Simulation summary

| crystal | space group | case | experimental value | functional | remark | result |
|---|---|---|---|---|---|---|
| NbRuCoAl intermetallic | P4mm, #99 | under biaxial strain of -2.4% in the (001) plane, other dimensions fixed | - | SevenNet-0 (machine-learned potential) | doubtful: it relaxed to a cell whose proportions differ from the given one's by over 8% | E_strain 24.20 meV atom⁻¹; average in-plane normal stress (+ tensile, − compressive) -12.68 GPa |
| PrAlSn | I41md | +3% biaxial strain in the (001) plane | - | rSCAN | - | theoretical Eg 0.00 eV |
| lithium copper hydride LiCu2H6 | P321, #150 | - | - | PET-OMat-S (machine-learned potential) | - | elastic modulus C44 24.17 GPa; ν_VRH 0.259; longitudinal wave velocity of the polycrystalline aggregate 5.375 km/s; vt (polycrystal) 3.067 km/s; elastic Debye temperature θD 528.2 K |
| cubic perovskite KMgF3 | Pm-3m | - | - | revPBE | - | theoretical Eg 7.20 eV |
| PtFe intermetallic | Pm-3m, #221 | - | PtFe (P4/mmm): volume = 13.70 Å³/atom (diffraction) | GGA-PBE | not the ground state | mean atomic volume 14.3 Å3/atom |
| Pb2ScTaO6 | Amm2 | - | - | RPBE | - | mean atomic volume 14.6 Å3/atom |
| face-centered cubic Co | - | - | C12 = 160 GPa (298 K), C44 = 92 GPa (298 K); Co (cubic close-packed (fcc), nanocrystalline, Fm-3m): ordered moment = 1.8 μB (film, 21.6 nm, for Co, 300 K, SQUID magnetometry) | GGA-PBEsol | - | elastic modulus C12 202.1 GPa; elastic modulus C44 161.4 GPa; max. atomic spin moment ms 1.644 Bohr magnetons |
| ZnSiN2 | R3m, #160 | - | - | SCAN | - | electron effective mass 0.25 m_e |
| lead oxide PbO | - | nanosheet | - | r²SCAN | - | electron effective mass 0.35 m_e |
| SbGaNP | Pm, #6 | -0.75% axial strain in the [001] direction | - | PBE+D3(BJ) | - | N(E) within ~0.2 eV of EF 0.111 states/eV per atom |
| Pb4SiGe5 | Imm2, #44 | - | - | PET-OMAD-S (machine-learned potential) | - | incompressibility 45 GPa |
| Fe5Co4Ni intermetallic | P4/mmm, #123 | under biaxial strain of -1% in the (001) plane | unstrained Fe5Co4Ni (alloy, Im-3m): saturation moment per atom = 2.126 μB (300 K, VSM saturation at room temperature) | GGA-PBEsol | - | magnetization M 2.12 μB per atom |